{"compound": "caesium sodium bismuth chloride", "space_group": "#164", "method": "r²SCAN+rVV10", "theoretical density [g/cm3]": 3.79, "decomposition energy (negative if stable) [meV atom⁻¹]": 28, "crystal binding energy relative to isolated atoms [eV atom⁻¹]": 3.22}
{"compound": "calcium magnesium gallium nitride (CaMg₂GaN₃)", "space_group": "#44", "method": "r2SCAN meta-GGA", "maximum piezoelectric coupling k² of a plate's thickness-extension mode [%]": 1.5, "maximum longitudinal piezoelectric charge constant [pC/N]": 4.3, "highest longitudinal piezoelectric stress constant [C/m2]": 0.58, "max. g_33 over all orientations [mV m/N]": 36.5, "hydrostatic charge constant (d_h) [pC/N]": 0.4, "maximum shear piezoelectric coefficient over all crystal orientations [pC/N]": 10.1}
{"compound": "3R-molybdenum(IV) selenide", "method": "derived from perturbation theory for the dielectric response (r²SCAN)", "maximum principal refractive index n_max": 4.01, "mean Born effective charge Z* of molybdenum [e]": -1.33}
{"compound": "barium gold hydride (Ba₂AuH₄)", "space_group": "#139", "method": "r2SCAN meta-GGA", "ρ_ph(300 K) along the best-conducting direction (r2SCAN) [μΩ-cm]": 20.18}
{"compound": "3R-CaSi2", "space_group": "R-3m", "measured": "CaSi2 (P-3m1): volume = 22.25 Å³/atom (diffraction)", "method": "r²SCAN+rVV10", "volume [Å³ per atom]": 22.2}
{"compound": "BaSn3I8", "space_group": "R-3m", "method": "r²SCAN+rVV10", "remark": "without LO-TO splitting", "ω_max(Γ) [cm-1]": 147}
{"compound": "BeInPO4", "space_group": "Pna21", "method": "r²SCAN+rVV10", "max. k_t² [%]": 2.7, "largest d_33 over all crystal orientations [pC/N]": 7.4, "highest longitudinal piezoelectric stress constant [C/m2]": 0.86, "maximum effective transverse piezoelectric coefficient e31,f [C/m2]": 0.42, "highest longitudinal piezoelectric g constant [mV m/N]": 31.8, "(e31,f²/ε)_max [GPa]": 1.0}
{"compound": "sodium aluminum iodide", "space_group": "#31", "method": "r²SCAN+rVV10", "theoretical density [g/cm3]": 3.86, "decomposition energy (negative if stable) [meV atom⁻¹]": 27, "crystal binding energy relative to isolated atoms [eV atom⁻¹]": 2.77}
{"compound": "antifluorite Rb2S", "space_group": "Fm-3m", "method": "HSE06 hybrid DFT", "theoretical band gap [eV]": 2.97}
{"compound": "samarium palladium phosphide (SmPdP)", "space_group": "#194", "method": "r2SCAN meta-GGA", "E_f [eV atom⁻¹]": -1.40}
{"compound": "thulium oxide iodide", "space_group": "#129", "method": "optB86b-vdW", "remark": "4f moments left out", "magnetization M [μ_B/atom]": 0.00}
{"compound": "NaCaCu2O4", "space_group": "Amm2", "method": "rev-vdW-DF2", "theoretical density [g/cm3]": 4.25, "decomposition energy (negative if stable) [meV atom⁻¹]": 62, "DOS(E_F) [per eV per atom]": 0.23}
{"compound": "arsenious sulfide", "space_group": "#4", "method": "r²SCAN+rVV10", "decomposition energy (negative if stable) [meV atom⁻¹]": 11}
{"compound": "K2Hg6S7", "space_group": "P-421m", "method": "r²SCAN, of the electrons alone", "n": 2.558, "birefringence Δn": 0.105}
{"compound": "lithium borofluoride", "space_group": "#63", "measured": "LiBF4 (P3121): density = 1.967 g/cm³", "method": "r2SCAN meta-GGA", "theoretical density [g/cm3]": 2.59, "decomposition energy (negative if stable) [meV atom⁻¹]": -80, "crystal binding energy relative to isolated atoms [eV atom⁻¹]": 5.06}
{"compound": "lithium cobalt oxide (Li₂Co₃O₆)", "space_group": "#12", "method": "r²SCAN+U", "volume [Å³ per atom]": 8.8}
{"compound": "β-tellurium(I) iodide", "method": "r²SCAN+rVV10 with independent particles and G0W0's gap, at long wavelengths", "static birefringence Δn (IPA)": 0.525, "independent-particle refractive index in the long-wavelength limit": 3.38}
{"compound": "thallium tin selenide (Tl₄SnSe₃)", "space_group": "#108", "method": "HSE06 with spin-orbit coupling", "overall proportion of CBM spin polarization along one axis from HSE06 [%]": 50, "valence-band-edge valley splitting calculated with HSE06 [meV]": 0.000, "E_g^dir − E_g (HSE06+SOC) [eV]": 0.00}
{"compound": "Cs2Pd3S4", "space_group": "Fmmm", "method": "r²SCAN+rVV10 with independent particles and HSE06's gap", "IPA optical dielectric constant": 6.25, "spread in the absorption edge across light polarizations [eV]": 0.45, "theoretical maximum solar cell efficiency for a film 500 nm thick [%]": 11.7, "α(589 nm) [per μm]": 0.00}
{"compound": "rubidium thallium bromide (RbTl₄Br₅)", "space_group": "#123", "method": "HSE06 hybrid DFT", "theoretical E_g (direct) [eV]": 2.95}
{"compound": "thallium zinc iodide (Tl₂ZnI₄)", "space_group": "#4", "method": "r²SCAN+rVV10", "E_f [eV atom⁻¹]": -0.71}
{"compound": "Ca₄P₂I", "space_group": "#166", "method": "r2SCAN meta-GGA", "volume [Å³ per atom]": 32.2}
{"compound": "TaO₄Cl", "space_group": "#4", "method": "r2SCAN meta-GGA", "theoretical density [g/cm3]": 5.18, "decomposition energy (negative if stable) [meV atom⁻¹]": 223, "crystal binding energy relative to isolated atoms [eV atom⁻¹]": 5.04}
{"compound": "lithium zinc iodide (LiZnI₇)", "space_group": "#1", "method": "r2SCAN meta-GGA", "volume [Å³ per atom]": 41.2}